DFT results

Crystal  Symmetry  Case  Theory  Remark  Magnetic moment per atom [μB per atom]  observed
intermetallic LaYMnRh2  Pmmm  1/1 SL  MS2  -  0.8  -
L12 Al3Tm  -  -  PBEsol  -  0.3  -
Cr4AsP  P4/nmm  2 + 2 superlattice  LDA  not the ground state  1.0  -
intermetallic Mn2CoRhZn4  P4/mmm  1/1 SL  AM05  -  1.0  -
fcc cobalt  -  -  HSEsol  -  1.8  saturation moment per atom 1.7 μB (close-packed cubic)
CoFe6MnNi2Pd2  Pm  2/2 SL  HSE06  -  2.2  -
CrFePt2  Pmm2  -  PBEsol  not the ground state; doubtful  0.5  -
Cu3FeS2Se2  P-42m  2/2 SL  PBEsol  -  0.4  -
WMnO4 (tungsten manganese oxide)  Cmcm  -  PBEsol+U  not the ground state  0.8  -
NpAlGa  P6/mmm  1 + 1 superlattice  HSE12s  -  1.5  -
Hf2Zr2MnFe3  P4/mmm  4 + 4 superlattice  BEEF-vdW  -  0.0  -
MnCo3  P4/mmm  -  BLYP  -  2.0  Co0.75Mn0.25 (alloy, Fm-3m): saturation moment per atom 0.5 μB (magnetisation)
KRbEu2O4 (potassium rubidium europium oxide)  P2/m  1/1 SL  HSE06  -  1.5  -
intermetallic FeIr2Co  P4/mmm  -  HSE06  -  1.5  -
MnB2 (manganese diboride)  P6/mmm  -  LDA  not the ground state  0.5  saturation moment per atom 0.0833 μB (AlB2 type, bulk magnetic measurements)
LaCmBr6  P-6  -  PBE0-1/3  -  0.9  -